Calculated properties

At the r2SCAN+rVV10 level, BiSbS (P-3m1) shows a ΔH_f of -0.22 eV atom⁻¹. At the r2SCAN level, Ta2Ir5Si (Cmc21, No. 36) shows a ΔH_f of -0.59 eV atom⁻¹. At the r2SCAN+rVV10 level, Hf2PNSe (P21/m, No. 11) shows a ΔH_f of -1.54 eV atom⁻¹. At the PBEsol level, KCo2N2 (I4/mcm, No. 140) shows a ΔH_f of -0.09 eV atom⁻¹. According to HSE06, MnGeO4 (I41md, No. 109) has a ΔH_f of -1.66 eV atom⁻¹. At the r2SCAN+rVV10 level, Mg3O2(SeO3) (P-1, No. 2) shows a ΔH_f of -2.25 eV atom⁻¹. At the r2SCAN+rVV10 level, Ca4HfSi4O14·5H2O (P1, No. 1) shows a ΔH_f of -2.44 eV atom⁻¹. According to HSE06, CaReO3 (Pnma) has a ΔH_f of -2.16 eV atom⁻¹. At the r2SCAN+U level, NiCoIr2O6 (P2/m, No. 10) shows a ΔH_f of -1.01 eV atom⁻¹. In the lab, Au2O3 (Fdd2) shows a formation enthalpy of -13 kJ/mol (powder, differential scanning calorimetry of thermal decomposition). At the r2SCAN level, Au2O3 (P-1, No. 2) (ISPIN = 1) shows a ΔH_f of -0.05 eV atom⁻¹. According to r2SCAN, TmB13C (Ima2, No. 46) has a ΔH_f of -0.30 eV atom⁻¹. Experiment gives Sc2S3 (Fddd) a formation enthalpy of -1171.5 kJ/mol, or -2.4284 eV/atom (298 K). According to r2SCAN, Sc2S3 (R-3, No. 148) has a ΔH_f of -2.18 eV atom⁻¹. At the r2SCAN level, Fe3Ge (Fm-3m, No. 225) shows a ΔH_f of -0.01 eV atom⁻¹. According to r2SCAN, Cu2ZrO4 (P-1, No. 2) has a ΔH_f of -1.83 eV atom⁻¹. At the r2SCAN level, VCu3P2 (P21, No. 4) shows a ΔH_f of -0.31 eV atom⁻¹. According to r2SCAN+rVV10, ZrNbMoS5 (P1, No. 1) has a ΔH_f of -1.36 eV atom⁻¹. According to r2SCAN, Cu2VO5 (P-3m1, No. 164) has a ΔH_f of -1.17 eV atom⁻¹. At the r2SCAN+rVV10 level, TaCo3CuAs4 (Pm, No. 6) shows a ΔH_f of -0.26 eV atom⁻¹. According to r2SCAN, Mg5B4 (Pmmm) (no spin) has a ΔH_f of -0.10 eV atom⁻¹. At the r2SCAN level, NbGe5 (P-1, No. 2) shows a ΔH_f of -0.05 eV atom⁻¹. At the r2SCAN level, FeIr2Be (Fm-3m, No. 225) shows a ΔH_f of -0.37 eV atom⁻¹. At the r2SCAN level, Sc3Ge2 (P21/c, No. 14) shows a ΔH_f of -0.89 eV atom⁻¹. At the r2SCAN level, Mg2ZrO4 (C2/c, No. 15) shows a ΔH_f of -3.25 eV atom⁻¹. According to r2SCAN+U, Ti2ReO6 (P21/c, No. 14) has a ΔH_f of -2.72 eV atom⁻¹.